First-principles data

GaSc3N4 (P-43m), on the lattice of GaY3N4; HSE; calculated band gap E_g 2.6 eV
Sn2CO6 (C2); GGA-PBE (remark: doubtful); cell parameter along the c axis 5.946 Å
Fe3Co5 (Amm2), -1.2% biaxial strain in the (001) plane; GGA-PBEsol; longest Fe–neighbour distance in the first coordination sphere 2.516 Å; perpendicular strain ε_⊥ along the (001) normal 1.427 %
In2GaAlO6 (P-6m2), -1% biaxial strain in the (11-20) plane; GGA-PBEsol; perpendicular strain ε_⊥ along the (11-20) normal 1.039 %
VMoB4 (P-6m2); GGA-PBEsol; average volume per atom 9 Å³/atom
Mn2NiZn (P4/mmm); r²SCAN+rVV10; magnetization M 2.1 Bohr magnetons per atom
Sc3YB2N6 (Cm); GGA-PBEsol; calculated smallest direct gap 2.277 eV
Sn2GeSi (P21/m); r²SCAN+rVV10 (remark: doubtful: it includes the strain energy of another functional's geometry); formation energy from the elements 0.1 eV/atom
InGaScAlO6 (Cm), +1.5% biaxial strain in the (001) plane; MACE-MPA-0 (machine-learned potential); average volume per atom 12 Å³/atom
LiCo6B4 (P-6m2); GGA-PBE; formation energy from the elements -0.2 eV/atom
SiC (Pmma); GGA-PBE (remark: without LO-TO splitting); ω_max(Γ) 964 cm^-1 [expt.: SiC (3-layer polytype, F-43m): highest zone-centre phonon 795 cm⁻¹ (Raman)]
KCoO2 (Cmme), +1% biaxial strain in the (001) plane; PET-OMat-S+D3(BJ) (machine-learned potential); average volume per atom 15 Å³/atom [expt.: unstrained KCoO2 (P4/nmm): volume 14.36 Å³/atom (diffraction)]
LaPd3B (Pm-3m); LAK; DOS within ~0.2 eV of E_F 0.815 states/eV per atom
Nb2CGa MAX phase; r²SCAN; average volume per atom 14 Å³/atom
PbHgS2 (R3m), at 4.5 GPa; SCAN; calculated band gap E_g 0.3 eV
Co5Cu3 (Fmm2); revPBE; DOS within ~0.2 eV of E_F 0.912 states/eV per atom; spin polarization P close to the Fermi level -66.01 %; maximum atom-resolved spin moment 1.684 μB
CoAlO3 (R-3); GGA-PBEsol; average volume per atom 8 Å³/atom
SiGe (P63/mmc); r²SCAN+SOC (remark: doubtful: it includes the strain energy of another functional's geometry); relative total energy (P21 phase taken as zero) 457.1 meV atom⁻¹
Hg4SSe2Te (Pm); Stillinger-Weber (force field); average volume per atom 29 Å³/atom
MnCoOS (Cm), +2% uniaxial strain along [010], other dimensions held; PBE+D2; maximum atom-resolved spin moment 3.651 μB
PtTiN2 (R-3m); rSCAN; DOS within ~0.2 eV of E_F 0.575 states/eV per atom; average Fermi velocity 4.130 10⁵ m/s
Ti2SiGe (Pmmm); GGA-PBE; average volume per atom 16 Å³/atom
MoReSe4 (Cm); DFT-LDA; DOS within ~0.2 eV of E_F 0.386 states/eV per atom
In2Hf2O7 (C2/m); MACE-MPA-0 (machine-learned potential); formation energy from the elements -2.7 eV/atom